First-principles data

Crystal & Space group & System & Functional & Remark & Average volume per atom [A^3/atom] & measured \\
\hline
Sr2ZrTiO6 & C2/m & - & SevenNet-l3i5 (machine-learned potential) & - & 13.3 & - \\
monoclinic Co₂P₂SeS & P2₁ & - & r²SCAN & - & 13.8 & - \\
rhombohedral Ga₂N & R3̄m & - & r²SCAN-L & - & 12.7 & - \\
hexagonal W₂AlC & P6₃/mmc & biaxially strained by -0.75% in the (101̄0) plane & mBEEF & - & 12.8 & - \\
tetragonal LaCoNiAs₂ & I4̄m2 & - & rMS-RPBEl & doubtful: it relaxed to a cell whose proportions differ from the given one's by over 8% & 17.4 & - \\
rhombohedral Mo₂GaC & R3m & - & optPBE-vdW & - & 13.5 & - \\
tetragonal Sc₃InN₄ & I4/mmm & +2% [001] uniaxial strain & r²SCAN & - & 11.9 & - \\
orthorhombic Cd₃S₂Se & Immm & 1 GPa & CHGNet 0.3.0 (machine-learned potential) & - & 21.5 & - \\
tetragonal TaNbZn₂ & P4/mmm & - & MS0 & - & 15.5 & - \\
cubic Pd₇Cu & Fm3̄m & - & vdW-DF3-opt1 & - & 14.4 & - \\
rhombohedral Mg₂HgZn₂Te₅ & R3m & 0.5 GPa & r²SCAN & - & 31.6 & - \\
rock salt hafnium mononitride & Fm3̄m & - & MACE-MPA-0 (machine-learned potential) & - & 11.6 & volume = 11.53 Å³/atom (diffraction) \\